- Sr3CdFe2O6 in C2/m, +0.8% biaxial strain in the (100) plane: DFT (PBE) length of lattice vector a 8.964 Å, b-axis lattice constant 5.837 Å, cell length c 6.815 Å, density 5.495 g/cm3, mean NN distance 2.140 Å, shortest Sr–X distance (X in the first shell) 2.658 Å
- Nb₄AlCN₄ in R3m, at 7.5 GPa: r2SCAN meta-GGA length of lattice vector a 3.031 Å, cell length c 38.45 Å, density 7.598 g/cm3, mean NN distance 2.129 Å, mean bond length between the Al site and its 6 nearest neighbours 2.064 Å
- CuTaS3 in Pnma, -0.75% uniaxial strain along [001]: DFT (PBEsol) length of lattice vector a 9.413 Å, b-axis lattice constant 3.470 Å, cell length c 11.60 Å, density 5.972 g/cm3, mean NN distance 2.264 Å, shortest S–X distance (X in the first shell) 2.250 Å [experiment: CuTaS3 (Pnma): a = 9.49, b = 3.53, c = 11.82 Å (diffraction, on the paper's own axes)]
- BaSrTi₂O₆ in Imm2: DFT (PBEsol) length of lattice vector a 5.582 Å, b-axis lattice constant 7.854 Å, cell length c 5.593 Å, density 5.644 g/cm3, mean NN distance 2.070 Å
- MgZnO₂ in Cm, at 12 GPa: DFT (PBEsol) length of lattice vector a 11.25 Å, b-axis lattice constant 3.218 Å, cell length c 5.499 Å, density 4.628 g/cm3, mean NN distance 1.915 Å, shortest Zn–X distance (X in the first shell) 1.910 Å
- CrVS4 in P-6m2, +1.5% biaxial strain in the (0001) plane: PBE+D3(BJ) length of lattice vector a 3.120 Å, cell length c 11.61 Å, density 3.922 g/cm3, mean NN distance 2.322 Å, shortest V–X distance (X in the first shell) 2.339 Å, distance from vanadium to the furthest atom in its first coordination sphere 2.339 Å
- SiZrTa₂O₈ in P4̄m2: DFT (PBE) length of lattice vector a 3.526 Å, cell length c 10.44 Å, density 7.797 g/cm3, mean NN distance 2.005 Å
- BaPbZr₂O₆ in I4mm: DFT (PBEsol) length of lattice vector a 5.883 Å, cell length c 8.418 Å, density 7.101 g/cm3, mean NN distance 2.180 Å, shortest O–X distance (X in the first shell) 2.013 Å, distance from oxygen to the furthest atom in its first coordination sphere 2.196 Å
- MoWN2 in P3m1: DFT (PBE) length of lattice vector a 2.857 Å, cell length c 22.95 Å, density 12.60 g/cm3, mean NN distance 2.178 Å, shortest N–X distance (X in the first shell) 2.170 Å, distance from nitrogen to the furthest atom in its first coordination sphere 2.202 Å
- Si4Ge3Sn in Pm, +2% biaxial strain in the (001) plane: DFT (PBEsol) length of lattice vector a 6.698 Å, b-axis lattice constant 4.060 Å, cell length c 6.824 Å, density 4.017 g/cm3, mean NN distance 2.413 Å, shortest Sn–X distance (X in the first shell) 2.549 Å
- Ga₂Al₂B₃As₇ in I4̄m2: DFT (PBEsol) length of lattice vector a 3.699 Å, cell length c 38.05 Å, density 4.787 g/cm3, mean NN distance 2.249 Å, shortest Ga–X distance (X in the first shell) 2.394 Å, distance from gallium to the furthest atom in its first coordination sphere 2.395 Å
- LiZr₂S₄ in C2/m, -1.2% biaxial strain in the (100) plane: r2SCAN meta-GGA length of lattice vector a 14.07 Å, b-axis lattice constant 3.579 Å, cell length c 6.213 Å, density 3.744 g/cm3, mean NN distance 2.563 Å, shortest S–X distance (X in the first shell) 2.550 Å
- Co2GaAl in P4/mmm: DFT (PBE) length of lattice vector a 2.876 Å, cell length c 5.741 Å, density 7.505 g/cm3, mean NN distance 2.487 Å, shortest Co–X distance (X in the first shell) 2.485 Å, distance from cobalt to the furthest atom in its first coordination sphere 2.493 Å
- 3R-MoSSe in R3m, +1% biaxial strain in the (0001) plane: PBE+D3(BJ) length of lattice vector a 3.249 Å, cell length c 18.36 Å, density 6.144 g/cm3, mean NN distance 2.451 Å, shortest Mo–X distance (X in the first shell) 2.412 Å, distance from molybdenum to the furthest atom in its first coordination sphere 2.530 Å
- CoFe in Imma: DFT (PBEsol) length of lattice vector a 2.784 Å, b-axis lattice constant 3.949 Å, cell length c 7.932 Å, density 8.742 g/cm3, mean NN distance 2.411 Å, shortest Co–X distance (X in the first shell) 2.411 Å [experiment: CoFe (phase not stated): density = 8.3 g/cm³ (Permendur, nominal 50% Co)]
- InAlPAs in Pmm2, -1.2% biaxial strain in the (001) plane: DFT (PBE) length of lattice vector a 4.060 Å, b-axis lattice constant 4.088 Å, cell length c 5.920 Å, density 4.187 g/cm3, mean NN distance 2.466 Å, shortest P–X distance (X in the first shell) 2.411 Å